compound & space group & measured & method & remark & result \\
\hline
cubic Ba$_2$YPaO$_6$ & Fm$\bar{3}$m & - & r²SCAN & - & electronic permittivity by r2SCAN 4.05 \\
CaCoGe2 & P21/m & - & r²SCAN & - & formation energy -0.42 eV per atom \\
tetragonal Sn$_2$Mn$_4$Y & P4$_2$/mnm, #136 & - & r²SCAN & - & density 6.48 g/cm³; energy above competing phases 0 meV/atom; cohesive energy 3.64 eV/atom; states at Fermi level 0.44 per eV per atom \\
cubic MnFeRhSi & F$\bar{4}$3m & - & r²SCAN & - & volume 12.2 Å³ per atom \\
KLiSi2O5 & P21 & volume = 12.99 Å³/atom (150 K, diffraction) & GGA-PBEsol & - & volume 13.4 Å³ per atom \\
orthorhombic Zr$_3$P & Pnma & - & r²SCAN & - & formation energy -0.93 eV per atom \\
TaCr2 & P63/mmc & - & GGA-PBE & - & computed band gap 0.00 eV \\
rhombohedral HoAgSe$_2$ & R$\bar{3}$m & - & HSE & 4f levels left out & computed band gap 2.44 eV \\